{"compound": "Magnéli phase trivanadium pentoxide", "space_group": "P2/c, monoclinic", "method": "r²SCAN+U", "volume [Å³/atom]": 10, "experimental value": "volume = 10.24 Å³/atom (diffraction)"}
{"compound": "In2W3Mo3Se3S3", "space_group": "P-6, hexagonal", "system": "treated as non-magnetic", "method": "r²SCAN+rVV10", "theoretical band gap [eV]": 0.1}
{"compound": "CoIr2", "space_group": "Immm", "system": "neutral Ir vacancy, Ir-rich", "method": "r²SCAN", "defect formation energy [eV]": 1.9}
{"compound": "NaPb2HoO6", "space_group": "Pmc21, orthorhombic", "method": "r²SCAN", "remark": "4f moments left out", "net moment [μB/atom]": 0.0}
{"compound": "orthorhombic germanium monosulfide", "space_group": "Pnma, orthorhombic", "method": "rev-vdW-DF2", "energy of formation [eV/atom]": -0.3, "experimental value": "formation enthalpy = -69 kJ/mol (orthorhombic)"}
{"compound": "Na2SrBi3ReO13", "space_group": "P-3, trigonal", "method": "vdW-DF-cx", "energy of formation [eV/atom]": -1.5}
{"compound": "GaRe2O6", "space_group": "P-31m, trigonal", "method": "r²SCAN", "energy of formation [eV/atom]": -1.7}
{"compound": "SrPd3O4", "space_group": "Pm-3n, cubic", "method": "HSE06 with spin-orbit coupling", "excess of the least direct gap over the band gap by HSE06 with spin-orbit coupling [eV]": 0.00, "narrowing of HSE06's band gap by spin-orbit coupling [eV]": 0.08}
{"compound": "silver tetrabromoaluminate", "space_group": "I-4, tetragonal", "method": "r²SCAN+rVV10", "density [g/cm³]": 4.07, "energy above competing phases [meV/atom]": -12, "cohesive energy [eV/atom]": 3.13}
{"compound": "LiCa2Os3", "space_group": "P63/mmc, hexagonal", "method": "r²SCAN", "energy of formation [eV/atom]": 0.0}
{"compound": "Mg3Pt5B", "space_group": "P63/mcm", "system": "(30-31) surface", "method": "r²SCAN", "remark": "perhaps lowered by a distortion", "surface energy [J/m2]": 1.1}
{"compound": "CsCl-type MgRh", "system": "neutral vacant Rh site, Rh-rich", "method": "r²SCAN", "defect formation energy [eV]": 1.2}
{"compound": "MnCr6Hf4VO32", "space_group": "Cm, monoclinic", "method": "r²SCAN+rVV10", "net moment [μB/atom]": 0.0}
{"compound": "Sr4Bi2O", "space_group": "I4/mmm", "method": "HSE06", "theoretical band gap [eV]": 1.4}
{"compound": "Ba2Ti4O7N", "space_group": "I4/mmm, tetragonal", "method": "r²SCAN", "energy of formation [eV/atom]": -3.1}
{"compound": "α-Ti", "space_group": "P63/mmc", "system": "(10-13) surface", "method": "r²SCAN", "surface energy [J/m2]": 2.2, "experimental value": "Ti (P63/mmc): mean surface energy = 1.7 J/m²"}